La10Se19 (P4_2/n) / HSE / computed electronic band gap: 1.05 eV
Mg3MoO6 (R-3) / HSE / computed electronic band gap: 3.77 eV
Na2AuBi (Cmcm) / r²SCAN / computed electronic band gap: 0.56 eV
Sc7NbW12O48 (P1) / HSE / computed electronic band gap: 1.12 eV
Ag16Ga15SbTe8S24 (P1) / r2SCANh / computed electronic band gap: 1.83 eV
Cu3NbSe2S2 (Cmm2) / r²SCAN / computed electronic band gap: 1.63 eV
V2Si4O11 (P-1) / r2SCAN+U / computed electronic band gap: 1.72 eV
AgInS2 (Pna21) / evGW0 / computed electronic band gap: 1.81 eV; vs experiment: band gap = 1.98 eV (300 K, polarized electroreflectance)
Sc3Sn7 (Cmmm) / r²SCAN / computed electronic band gap: 0.00 eV
Cs2CdSe2 (Ibam) / HSE / computed electronic band gap: 2.84 eV
Ca7MgTa32O88 (P312) / HSE / computed electronic band gap: 5.09 eV
Sr3ZnV12O32 (Cm) / r2SCAN+U / computed electronic band gap: 0.96 eV
Sr4AuZn3 (Pmm2) / r²SCAN / computed electronic band gap: 0.00 eV
Hf7ZrO16 (I-4m2) / DD-r2SCANH with spin-orbit coupling / computed electronic band gap: 7.00 eV
AgZn3GaS5 (P1) / HSE / computed electronic band gap: 2.86 eV
ordered Al2CSe0.5S0.5 (I-4) / r²SCAN / computed electronic band gap: 1.86 eV
Y2NpRu3 (P6_3/mmc) / r²SCAN / computed electronic band gap: 0.00 eV
sperrylite (PtAs2) / r²SCAN / computed electronic band gap: 0.33 eV; vs experiment: band gap = 0.5 eV (ceramic, thermal gap, approximate, resistivity vs temperature)
La8YCu7O24 (Pm-3m) / r2SCAN+U / computed electronic band gap: 0.00 eV
SrSbO2Cl (Cmcm) / HSE / computed electronic band gap: 4.25 eV
Ca2CdAs2 (Cmc2_1) / DD-RSH-CAM with spin-orbit coupling / computed electronic band gap: 1.65 eV; vs experiment: band gap = 1.0 eV (UV/vis absorption)
K2Zn2O3 (P2_1/c) / HSE / computed electronic band gap: 3.10 eV
niningerite (MgS) / GW (G₀W₀@r2SCAN) / computed electronic band gap: 4.76 eV
rock-salt InN (Fm-3m) / HSE / computed electronic band gap: 1.06 eV; vs experiment: InN (phase not stated): band gap = 0.7 eV (298 K, low doping, approximate)